## Mg5Zr4 [#139], ε_biax = -2% in the (110) plane
EAM (force field) results
mean atomic volume: 21.6 Å^3/atom

## Mo2Pt2S5Te3 [#156]
rVV10 results
mean atomic volume: 21.8 Å^3/atom

## ordered Cd0.25Zn0.75O [#166], ε_biax = +1% in the (0001) plane
SevenNet-0+D3(BJ) (machine-learned potential) results
mean atomic volume: 10.9 Å^3/atom

## Fr5BrClI3 [#1], Cm site ordering, fraction of unlike pairs = 42%
GGA-PBEsol results
mean atomic volume: 53.4 Å^3/atom

## Mo3Ru3Ga2 [R3m], +1% biaxial strain in the (0001) plane
r²SCAN results
mean atomic volume: 14.6 Å^3/atom

## Na3VTe4 [R3m], at 1.5 GPa
GGA-PBEsol results
mean atomic volume: 27.5 Å^3/atom

## ordered AlTe0.5Se0.5 [#187]
PET-OMat-S+D3(BJ) (machine-learned potential) results
mean atomic volume: 27.4 Å^3/atom

## V2Ir3Zn [#123]
GGA-PBEsol results
mean atomic volume: 13.5 Å^3/atom

## Cd5SSe3Te [#107]
GGA-PBEsol results
mean atomic volume: 23.0 Å^3/atom

## ordered SnS1.5Se0.5 [#12]
HSE06+D3 results
mean atomic volume: 24.6 Å^3/atom

## HfSnPtSe6 [#156]
rev-vdW-DF2 results
mean atomic volume: 24.1 Å^3/atom

## ScAuTe2 [#166]
r²SCAN results
mean atomic volume: 26.4 Å^3/atom

## Ti3MoCo2 [#164]
GGA-PBEsol results
mean atomic volume: 13.4 Å^3/atom

## Pd3PtCu4 [#229]
MACE-MPA-0 (machine-learned potential) results
mean atomic volume: 13.8 Å^3/atom

## Mn2RuAuSb2 [#115], [110] axis strained uniaxially by +2%
r²SCAN results
mean atomic volume: 20.3 Å^3/atom

## C22H18B2 [#14], under 8 GPa
r2SCAN+D3(BJ) results
mean atomic volume: 7.0 Å^3/atom
experiment: C22H18B2 (P21/c) at ambient pressure: volume = 9.31 Å³/atom (108 K, diffraction)